Simulation summary

According to revPBE, BaSm2CuO5 in Pnma (remark: 4f moments left out) has a spin magnetic moment of Cu of 0.54 μB.

At the LAK level, CuCd(SeO₃)₂ in P2₁/c shows a spin magnetic moment of Cu of 0.71 μB.

According to BLYP, dolerophanite (Cu₂O(SO₄)) has a spin magnetic moment of Cu of 0.51 μB. In experiments on it, the ordered moment is 0.86 μB (monoclinic dolerophanite, for Cu, 1.5 K, neutron powder diffraction).

At the LDA level, tolbachite (CuCl2) in C2/m shows a spin magnetic moment of Cu of 0.00 μB. When CuCl2 (C2/m) is measured, the ordered moment is 0.5 μB (for Cu, at 2 K, by neutron diffraction, on a powder).

At the optB88-vdW level, chalcocyanite (CuSO₄) shows a spin magnetic moment of Cu of 0.57 μB. Experimentally, it has an ordered moment of 0.8 μB (CuSO4 type, for Cu, neutron diffraction).

According to r2SCAN+rVV10, trippkeite CuAs₂O₄ has a spin magnetic moment of Cu of 0.70 μB.

According to revTPSS, CuAl₂O₄ spinel has a spin magnetic moment of Cu of 0.64 μB.

According to RPBE, calcium copper oxide (Ca₂CuO₃) in Immm has a spin magnetic moment of Cu of 0.29 μB. In experiments on Ca2CuO3 (Immm), the ordered moment is 0.09 μB (quasi one-dimensional corner-sharing Cu-O chain structure, single crystal, for Cu, zero-field muon spin relaxation).

According to PBE0, T′-Nd₂CuO₄ (remark: 4f moments left out) has a spin magnetic moment of Cu of 0.66 μB. Experiment gives Nd2CuO4 (I4/mmm) an ordered moment of 0.46 μB (for Cu, 80 K, neutron powder diffraction).

According to PBE, Sr₂CuO₂Cl₂ in I4/mmm has a spin magnetic moment of Cu of 0.00 μB. As measured, it has an ordered moment of 0.34 μB (for Cu, neutron diffraction).

At the BLYP level, copper cadmium titanium oxide (Cu₃CdTi₄O₁₂) in Im3̄ shows a spin magnetic moment of Cu of 0.55 μB.

According to vdW-DF2, Ba₂Cu₃O₄Cl₂ in I4/mmm has a spin magnetic moment of Cu of 0.45 μB. In experiments on it, the ordered moment is 0.58 μB (for Cu, 5 K, neutron powder diffraction).